First-principles data

Task: estimate the DFT-PBEsol result for cubic MnSrO3 (remark: not the ground state).
Answer: mean atomic volume 10.9 Å³/atom
In the lab, MnSrO3 (P63/mmc) shows a volume of 11.64 Å³/atom (diffraction).

Task: estimate the GFN1-xTB (tight binding) result for SiGe in No. 187.
Answer: mean atomic volume 23.0 Å³/atom

Q: What does DFT-PBE give for AuRuMoTi in No. 216 (at 2 GPa)?
A: The mean atomic volume is 15.9 Å³/atom.

Task: estimate the MACE-MPA-0+D3(BJ) (machine-learned potential) result for AlGa7N8 in No. 8.
Answer: mean atomic volume 11.3 Å³/atom

Q: What does DFT-PBEsol give for Ti3Cu2TeP6O24 in No. 146 (+1.5% biaxial strain in the (0001) plane)?
A: The mean atomic volume is 12.9 Å³/atom.

Q: What does DFT-PBEsol give for GaInNAs in No. 156 (+0.8% biaxial strain in the (0001) plane)?
A: The mean atomic volume is 18.8 Å³/atom.

Q: What does DFT (LDA) give for ScNiP in F-43m?
A: The mean atomic volume is 14.4 Å³/atom.

Q: What does MACE-MPA-0 (machine-learned potential) give for Sn2ZnCuO6 in No. 146?
A: The mean atomic volume is 11.8 Å³/atom.

Q: What does r2SCAN+D3(BJ) give for Ga2TeSe in No. 187 (at 3 GPa)?
A: The mean atomic volume is 25.2 Å³/atom.

Task: estimate the DFT-PBE result for TaNbW2 in C2/m (C2/m order with 44% unlike pairs).
Answer: mean atomic volume 17.1 Å³/atom

Q: What does DFT-PBE give for Ta2AgLiO6 in No. 146?
A: The mean atomic volume is 11.8 Å³/atom.

Task: estimate the PET-OMat-S+D3(BJ) (machine-learned potential) result for SnTiBa2O6 in No. 123.
Answer: mean atomic volume 13.6 Å³/atom